Simulation summary

Q: What does hybrid DFT (HSE06) give for the (111) surface of ceria (CeO2) (Fm-3m) (6.2 Å film)?
A: The computed band gap is 3.53 eV.
Experimentally, bulk CeO2 (fluorite, Fm-3m) has a band gap of 3.2 eV (single crystal, UV-visible absorption).

Q: What does DFT (LDA) give for MgZn2-type BaMg2?
A: The computed band gap is 0.00 eV.

Q: What does rev-vdW-DF2 give for a sheet of PbSnS2 (P21/m) (2 layers)?
A: The computed band gap is 1.02 eV.
Experiment gives bulk PbSnS2 (Pnma) an optical gap of 1.05 eV.

Task: estimate the rev-vdW-DF2 result for a sheet of CdCoCl4 (C2/m) (2 layers).
Answer: computed band gap 0.37 eV

Q: What does PBE0@PBE give for a 2D form of InGaSe2 (P3m1, #156) (3L)?
A: The computed band gap is 1.93 eV.

Task: estimate the HSE06@PBE result for a 2D form of SnGe3S2Se2 (Pm, #6) (2L).
Answer: computed band gap 1.59 eV

Task: estimate the PBE0@PBE result for a sheet of BiTeI (P63mc) (4 layers).
Answer: computed band gap 1.58 eV
Measurements on bulk BiTeI (P3m1) find an optical gap of 0.45 eV (295 K, indirect edge, includes energy of participating phonon, absorption edge).

Q: What does hybrid DFT (HSE06) give for a 2D form of beryllium dichloride (P-3m1, #164) (3L)?
A: The computed band gap is 7.29 eV.

Task: estimate the DFT-PBEsol result for RhCoPt2(010) (C2/m, #12) (4.0 Å thin film).
Answer: computed band gap 0.00 eV

Q: What does DFT-PBEsol give for the (11-20) surface of CaCN2 (R-3m) (7.4 Å film)?
A: The computed band gap is 3.01 eV.

Task: estimate the HSE06@PBE result for HfGeTe4(110) (Cmc21, #36) (11.5 Å thin film).
Answer: computed band gap 1.13 eV
As measured, bulk HfGeTe4 (Cmc21) has an optical gap of 0.6 eV (assuming an indirect gap, at room temperature, from a Tauc plot of absorption).

Q: What does B3LYP+D3(BJ) give for the (100) surface of Sc4InN5 (C2/m) (18.4 Å film)?
A: The computed band gap is 0.85 eV.

Task: estimate the DFT (LDA) result for the (100) surface of NiCu5 (C2/m) (11.4 Å film).
Answer: computed band gap 0.00 eV

Q: What does hybrid DFT (HSE06) give for wolframite-type MgWO4 (P2/c)?
A: The computed band gap is 4.75 eV.
When MgWO4 (P2/c) is measured, the optical gap is 4.17 eV (at an unstated temperature, by ultraviolet–visible spectroscopy, on a sample made by solid-state reaction).

Task: estimate the HSEsol result for PbSnSeTe (R3m, #160).
Answer: computed band gap 0.25 eV

Task: estimate the PBE+D3(BJ) result for a sheet of WSSe (R3m) (1 layer).
Answer: computed band gap 1.79 eV
As measured, WSSe (R3m) has an optical gap of 1.84 eV (film, 1 layer, photoluminescence band centre).